DFT results

r²SCAN+rVV10 predicts that Ba2RuH6 (Fm-3m) has a crystal density of 4.98 g/cm³, an energy relative to the most stable decomposition products of -185 meV/atom and an E_coh per atom of 3.47 eV per atom.

r²SCAN, of the electrons alone, at long wavelengths gives LiTiPdIn (F-43m) an optical index n of 4.870 and a linear birefringence of 0.000.

r²SCAN gives ThMgGe (Pnma) a calculated energy gap of 0.0 eV.

r²SCAN+rVV10 predicts that Bi3O2S2Cl (I4mm) has a ΔHf of -1.1 eV per atom.

HSE predicts that BiTeCl (P21/m) has a calculated energy gap of 1.5 eV. Experimentally, BiTeCl (P63mc) has a band gap of 0.77 eV (an absorption edge that doping may raise slightly, at 5 K, by infrared transmission, on thin flakes).

r²SCAN+rVV10 gives NaMgPO4 (Pca21) (remark: without LO-TO splitting) a highest Γ-point phonon frequency of 1131 cm^-1.

r²SCAN predicts that CaAuIn2 (Cmcm) has a crystal density of 8.20 g/cm³, an energy relative to the most stable decomposition products of -20 meV/atom, an E_coh per atom of 3.21 eV per atom and a D(EF) of 0.27 per eV per atom.

derived from G0W0 from r²SCAN gives GeTe (Pnma) a quasi-particle gap from single-shot GW of 0.67 eV. Experiment gives GeTe (amorphous) an optical gap of 0.52 eV (298 K, photon energy where absorption coefficient is 100 cm-1).

r²SCAN+D4 predicts that zavaritskite (BiOF) (remark: without LO-TO splitting) has a highest Γ-point phonon frequency of 539 cm^-1.

r²SCAN gives Sb2Te3 (P-3m1) a net magnetization of 0.0 Bohr magnetons per atom.

r²SCAN gives Na13Sn3Se2 (I4/mmm) a highest magnetic moment on any atom of 0.09 μ_B, a saturation magnetisation μ_0M_s of 0.00 T, an absolute value of the spin polarization at EF of 20 % and a lowest energy among non-FM spin configurations, referenced to FM of 9 meV per magnetic atom.

r²SCAN gives Ba6ZnSn3Nb2O18 (I4/mmm) a crystal density of 6.79 g/cm³, an energy relative to the most stable decomposition products of 13 meV/atom and an E_coh per atom of 5.64 eV per atom.

r²SCAN+rVV10 predicts that Fe3GaTe2 (P63/mmc) has an average volume per atom of 20 A^3/atom.

r²SCAN+rVV10 predicts that TlTe (Fm-3m) has a ΔHf of -0.2 eV per atom. Measurements on TlTe (I4/mcm) find a formation enthalpy of -45 kJ/mol (at 298 K, by electromotive force measurements).

r²SCAN+rVV10 predicts that TlY2Te6 (I4/mmm) has a net magnetization of 0.0 Bohr magnetons per atom.

r²SCAN gives CuInSi2SbAs3 (P1) an average volume per atom of 24 A^3/atom.

r²SCAN gives 2H β-GaSe a r2SCAN high-frequency relative permittivity of 6.73. When it is measured, the electronic permittivity is 5.76 (hexagonal, along c).

PBE against the same mixture gives Li2TmTl5 (P4/mmm) (compare: mixture) an energy above the competing phase assemblage with the Perdew-Burke-Ernzerhof functional of 30 meV/atom.

r²SCAN gives Rb2Po2O5 (Ima2) a ΔHf of -1.3 eV per atom.

r²SCAN predicts that Ho3GaC (Pm-3m) (remark: 4f levels left out) has a calculated energy gap of 0.0 eV.

r²SCAN predicts that Li7Ti2Al3 (P4mm) (remark: the magnetic order is undecided) has a highest magnetic moment on any atom of 0.78 μ_B, a saturation magnetisation μ_0M_s of 0.10 T, an absolute value of the spin polarization at EF of 12 % and a lowest energy among non-FM spin configurations, referenced to FM of 1 meV per magnetic atom.

r²SCAN predicts that LuAl(BO3)2 (R-3) has a crystal density of 5.60 g/cm³, an energy relative to the most stable decomposition products of 10 meV/atom and an E_coh per atom of 6.88 eV per atom.

r²SCAN gives LiTa3N4 (Pnnm) a crystal density of 12.48 g/cm³, an energy relative to the most stable decomposition products of 8 meV/atom, an E_coh per atom of 6.95 eV per atom and a D(EF) of 0.05 per eV per atom.

r²SCAN+rVV10 gives Cs3BiF6 (Fm-3m) a minimum optical vibrational frequency of -93 cm^-1.